Calculated properties

lone nickel (Ni) atom on free-standing monolayer h-BN with an isolated B vacancy, lattice stretched 6% in both in-plane directions; rev-vdW-DF2 on r²SCAN+rVV10 geometries (remark: the same calculation in r2SCAN+rVV10 missed its lab check); binding strength at the deepest site, measured from the isolated atom (positive if bound) 8.24 eV; relative energy of the deepest site (zero: adatom on pristine sheet) -6.70 eV
unsupported (001) nanosheet comprising 6 cationic layers of orthorhombic Pca21-HfO2, polar axis c, 1×2 cell, with 3 × (OH⁻ added on the positive face and H⁺ added on the negative face) per 52 Å² cell; PBEsol on r²SCAN+rVV10 geometries (remark: not checked against measurements); E(parent bulk) − E(monoclinic P21/c bulk) 60.0 meV per cation
hydroxylated α-cristobalite SiO2(101) (single silanols, 4.9 OH/nm²), band of the rock of CH2 bonded to C and N (mixed with the rock of CH3 bonded to C; rock of CH3 bonded to N; the higher in wavenumber of 2 such; one mode per cell) at the reacting site after the step O-H* + Hf(NEtMe)4 → O-Hf(NEtMe)3* + HNEtMe, 1.6 nm² cell; r²SCAN+rVV10 (remark: such values missed their lab check in r2SCAN+rVV10; the product may have lower forms); harmonic frequency ω 1163 cm^-1
reaction Mo(Cp)* + O* → Mo* + cyclo[CH(O)CHCHCHCH]* on Mo(111); RPBE//rev-vdW-DF2 (remark: this method puts whole depositions too far uphill); energy of reaction with all species adsorbed separately 2.09 eV
the transition state of the gas-phase addition WO2Cl2 + N2H4 → WO(NH2NH)(OH)Cl2, singlet path; ωB97X-D3(BJ); imaginary frequency magnitude 1554 cm^-1; overall charge on the first reactant's atoms by Hirshfeld (stockholder) partitioning -0.25 e
ZnEt2 adsorbed on Si0.5Ge0.5(100), with OH on each dimer's Si and H on its Ge, on alternate sides of the row, coverage 0.82 per nm², reacted: split into ZnC2H5 (on Ge and O) and C2H5 (on Si), 1 Zn-C bond opened; RPBE-D3//r²SCAN+rVV10 (remark: not checked against measurements; one random arrangement of the alloy; other products may be lower); ΔE_ads, reactive, from the gas phase (exothermic < 0) -1.09 eV
the gas-phase reaction ReCp(CO)2(CNMe) → ReCp(CO)2 + CNMe, CNMe: methyl isocyanide; a collision-limit estimate on ωB97M-V//PBE0-D3(BJ) (remark: not checked against measurements); log₁₀ of the upper-bound high-pressure-limit rate coefficient in s⁻¹ at 200 °C -12.7; log₁₀ of the upper-bound high-pressure-limit rate coefficient in s⁻¹ at 300 °C -7.4; log₁₀ of the upper-bound high-pressure-limit rate coefficient in s⁻¹ at 400 °C -3.7
adsorbate-free c(4×4)β GaAs(001), neutral Al atom on Ga's site, 1.28 nm² cell; ωB97M-V//r²SCAN+rVV10 (remark: r2SCAN+rVV10 missed its lab check); segregation energy from the ninth atomic layer to the third atomic layer (negative if favourable) 0.01 eV; segregation energy from the ninth atomic layer to the fifth atomic layer (negative if favourable) -0.01 eV; segregation energy from the ninth atomic layer to the seventh atomic layer (negative if favourable) 0.00 eV
clean Ru(0001) surface, surface Ru atom (bonded to H and 9 Ru, and to N of the adsorbate; 0.1 Å above the adsorbate-free surface's top heavy atom) beside the adsorbed product of the step NH2* → NH* + H* (earlier: NH2 is adsorbed alone), coverage 0.99 per nm²; r²SCAN on r²SCAN+rVV10 geometries (remark: the product may have lower forms); Bader charge on Ru in the ground state 0.25 e; Bader charge of Ru with the core hole (hole charge included) -0.07 e
hydroxylated bixbyite In2O3(111), with 3.4 bridging OH per nm², surface In atom (bonded to 5 O; 1.5 Å below the adsorbate-free surface's top heavy atom) beside the adsorbed product of the step O-H* + Hf(NMe2)4 → O-Hf(NMe2)3* + HNMe2, coverage 0.56 per nm²; r²SCAN on r²SCAN+rVV10 geometries (remark: the product may have lower forms); Bader charge on In in the ground state 1.88 e
SiClF adsorbed on the (110) facet of tetragonal-phase MoSi2 terminated by molybdenum and silicon; rev-vdW-DF2; net charge of the adsorbed species by Bader analysis -0.15 e; adsorbate-induced work function change, one adsorbate per 1.25 nm² 0.35 eV; highest-frequency harmonic mode of the adsorbate 814 cm^-1
La7Ni3 (P63mc); DFT-r2SCAN; a 10.029 Å; c-axis length 6.534 Å; vs measured: a = 10.14, c = 6.475 Å (diffraction)
amorphous Al2O3 with a surface OH density of 7.2 nm⁻², surface O atom (bonded to S of the adsorbate; 1.1 Å below the adsorbate-free surface's top heavy atom) beside reacted SF4 (split into F2OS (with O from the slab, with no bond to the surface), HF (with H from the slab, with no bond to the surface) and F (on Al)), coverage 0.90 per nm²; HSE06 ΔSCF on r²SCAN+rVV10 geometries (remark: its lab check passed, but had no case like this; one small patch, and a learned potential made the glass; the surface is metastable, as it has a lower form; other products may be lower); O 1s binding energy (referenced to the vacuum level of the adsorbate-free surface, calibrated to one measured line) 537.93 eV; O 1s CLS relative to the substrate component 1.94 eV
Ir(111), with a quarter layer of O in fcc hollows (2×2), Cl atom (bonded to Ir of the surface) of reacted TaCl5 (split into Cl4Ta (on Ir and O) and Cl (on Ir)), coverage 0.98 per nm²; RPBE ΔSCF on r²SCAN+rVV10 geometries (remark: its lab check passed, but had no case like this; other products may be lower); Fermi-referenced Cl 2p3/2 XPS binding energy calibrated to a single measured peak 196.93 eV
interstitial O in amorphous InGaZnO4 of low density (4.75 g/cm³), at a site where it rests at charge 0 as a peroxide ion, with O bonded to Ga at 1.90 Å, In at 2.28 Å, and O bonded to Zn at 2.15 Å, In at 2.25 Å, In at 2.26 Å; DFT-r2SCAN (remark: a learned potential made the glass; not checked against measurements, and a related check on crystals missed; a single hole may be bound too weakly; one site in one model; includes a lasting rearrangement of the glass); (−1/−2) CTL below the CBM 1.12 eV; (−1/−2) CTL above the VBM 0.37 eV
single niobium adatom on suspended monolayer MoS2 (1H polytype) without defects, where it lands, in a periodic sheet of 81 atoms; HSE06+rVV10 on r²SCAN+rVV10 geometries; highest occupied level relative to vacuum on the atom side -4.78 eV; LUMO energy relative to the vacuum level on the atom's side -3.79 eV
amorphous InZnO_x (In/Zn = 2/1), In atom (bonded to 5 O; 2.81 Å from the defect) at interstitial H (charge +1; as a hydroxyl; nearest metals In at 2.4 Å, In at 2.7 Å, In at 2.8 Å, In at 2.9 Å and In at 3.3 Å); LAK on r²SCAN geometries (remark: such values missed their lab check, which had only other elements; a learned potential made the glass); C_Q (e²qQ/h) of ¹¹⁵In 154 MHz
In-O bond breaking by OH⁻(aq) in In2O3 modeled as an InF2(H2O)-OIn(OH)2(H2O) cluster, 3 further explicit waters, etchant at 1 mol/L, hydrolysis; LC-ωPBE-D3(BJ)/SMD//B3LYP-D4 (remark: this method missed its lab check; the metal has fewer neighbors than in many solids, so may react far more easily than its film; the metal may hold too few waters; ωB97M-V's barriers on metals are below measured ones; forms with a further bridge, which can be much lower, were left out); Δ‡G at 25 °C (greatest increase from the reactants or any preceding local minimum) 41.1 kJ/mol; log10 of the pseudo-first-order Eyring rate constant per bond in s⁻¹ at 25 °C and 1 mol/L etchant 5.6
5-layer stack of BN in Ab Ca Ac Cb Bc stacking, sites lettered from the bottom, anions in capitals; r²SCAN+rVV10; vertical distance between the adjacent surface atomic planes of layers 1 and 2, counted from the bottom 3.275 Å; vertical distance between the adjacent surface atomic planes of layers 2 and 3, counted from the bottom 3.269 Å; vertical distance between the adjacent surface atomic planes of layers 3 and 4, counted from the bottom 3.262 Å; vertical distance between the adjacent surface atomic planes of layers 4 and 5, counted from the bottom 3.289 Å
combined attack by HF(aq) and H3O⁺(aq) on the SiON model cluster Si(NHSiH3)2(OH)-OSiH3 with rupture of the Si–O bond, 3 further explicit waters, etchant at 1 mol/L, its parts already together, associative path; PBE0-D3(BJ)/SMD//B3LYP-D4 (remark: this method missed its lab check; the change with temperature is unreliable); log10 of the Eyring rate constant per bond (s⁻¹) at 80 °C and 1 M preassociated etchant 5.9
gas-phase dissociative electron attachment e⁻ + SiCpMe2 → SiMe2 + Cp⁻; PBE0-D3(BJ)//ωB97X-D3(BJ) (remark: not checked against measurements); 0 K thermochemical threshold energy 0.43 eV
amorphous In-Ga-Zn oxide (In:Ga:Zn = 2:1:1), H atom (neighbours Zn at 1.68 Å (which has 3 O), Ga at 1.70 Å (4 O); nearest O at 2.44 and 2.52 Å; H at 1.94 Å) at an O vacancy holding two H (charge +1; as two H on metals; the missing O was bonded to 1 In, 1 Ga and 1 Zn; nearest metals Zn at 1.7 Å, Ga at 2.0 Å, In at 2.3 Å, Ga at 2.8 Å and Zn at 3.6 Å); HSE06 on r²SCAN geometries (remark: a learned potential made the glass; the structure isn't a minimum in HSE06; this form is never the stable one in HSE06); isotropic hyperfine constant A_iso of ¹H 400 MHz; A_min(¹H) (hyperfine principal value of smallest magnitude) 395 MHz; ¹H A-tensor principal value (middle by absolute value) 397 MHz; ¹H hyperfine coupling tensor principal component (largest in magnitude) 408 MHz
silicon-I, Zn_i defect, neutral; PBEsol (partly with r²SCAN force constants) + T-matrix and Boltzmann transport (remark: the same calculation in r2SCAN missed its lab check; from a small supercell, whose images affect the defect strongly); threshold defect concentration (10% decrease in lattice thermal conductivity κ_lat, 300 K) 4e+18 per cm³; threshold defect concentration (50% decrease in lattice thermal conductivity κ_lat, 300 K) 9.2e+19 per cm³
O interstitial in amorphous In-Ga-O (In:Ga = 3:1), at a site where it rests at charge 0 as a peroxide ion, with O bonded to In at 2.09 Å, In at 2.23 Å, and O bonded to In at 2.20 Å, In at 2.22 Å; HSE06 (relaxed in HSE06) (remark: a learned potential made the glass; not checked against measurements, and a related check on crystals missed; one site in one model); defect correlation energy U_eff -0.86 eV
reaction Ti(N(CH3)2)2Cl2* + H* → Ti(N(CH3)2)2Cl* + HCl* on Al-terminated γ-TiAl(110); rev-vdW-DF2 (remark: this method puts whole depositions too far uphill); energy of reaction with all species adsorbed separately 1.91 eV
TiN(001)–amorphous HfO2–TiN(001) junction with O added at an areal density of 5.2 nm⁻², Hf atom (bonded to 7 O at 2.03 to 2.82 Å; 3.0 Å from the defect's centre; 2.8 Å into the amorphous HfO2 from the electrode's outer plane) at F on N's site (in the electrode's outer plane) in a stack; r²SCAN ΔSCF (remark: atoms' shifts narrowly missed their lab check; one small model of the interface; the stack has a lower, rebuilt form; includes a wider rearrangement of the stack; atoms move off their sites; a final state screened by an electron from the metal, up to 1 eV under the poorly screened one; the frozen core made Hf's shifts 21% too large in test molecules); Hf 4f core-level shift relative to the same atom in the defect-free structure 0.02 eV
ScAl7N8 (Cm), Ge on Al's site, an ordered alloy, on the 2a site with 4 N neighbours at a mean 1.91 Å; DFT-r2SCAN; number of singly occupied orbitals in the +1 charge state 0.0; number of singly occupied orbitals in the 0 charge state 1; number of singly occupied orbitals in the -1 charge state 0.0; number of singly occupied orbitals in the -2 charge state 1
In-substituted Al0.83Sc0.17N in the zinc blende structure, with an In cation site fraction of 4.17%, stress-free, one quasi-random Al38Sc8In2N48 cell; HSE06 on r²SCAN+rVV10 geometries (remark: not checked against measurements); energy difference from the wurtzite phase, E − E_wurtzite 73.3 meV per formula unit
Rb_i in a-SiN:H ([H] = 20 at.%), charge +1, Fermi level at mid-gap, mean over cells' lowest sites; PBEsol on r²SCAN geometries (remark: not checked against measurements; the glass is a bond-switching model; the guest binds to a flaw of the glass in some cells); formation energy in the Rb-rich limit (bulk Rb reference) -0.93 eV; solution energy relative to an isolated Rb atom -1.76 eV
titanium monocarbide (TiC) (Fm-3m), Mn diffusing by the vacancy mechanism, on C's site, paired with a vacancy of C; DFT-r2SCAN (remark: not checked against measurements; a lower path may be missing; activation energies built on it missed their lab check); migration barrier in all three dimensions 1.85 eV; maximum saddle-point energy of the dopant-moving jumps, with the lowest dopant–vacancy pair as zero 1.11 eV
a-SiCN:H with 39 at.% H (modeled as Si36N22C28H54), reaction Si-CH3 + CH3OH → Si-OCH3 + CH4 of one molecule with one Si-CH3 bond, at one 1.87 Å bond picked for a low transition state, with the attacked Si bonded to 2 N and 2 C, and the leaving C to 3 H and 1 Si at angles of 109°, 110° and 114° to the bond; r²SCAN+rVV10 (remark: this method missed its lab check on reaction energies; the glass is a bond-switching model); G(products) − G(reactants) at 25 °C with the by-product in the gas phase and each gas at 1 bar -1.44 eV; G(products) − G(reactants) at 400 °C with the by-product in the gas phase and each gas at 1 bar -1.29 eV; G(products) − G(reactants) at 900 °C with the by-product in the gas phase and each gas at 1 bar -1.08 eV
organosilicate glass (SiCOH) with one methyl group to each Si (modelled as Si22C22O33H66), one H2O molecule; r²SCAN+rVV10 (remark: not checked against measurements; the glass is a bond-switching model); E_sol (most stable site, vs. free gas, < 0 if bound, median of 5 cells) -0.57 eV; ZPE-corrected solution energy at the most stable site (relative to the free gas, negative if bound, median of 5 cells) -0.49 eV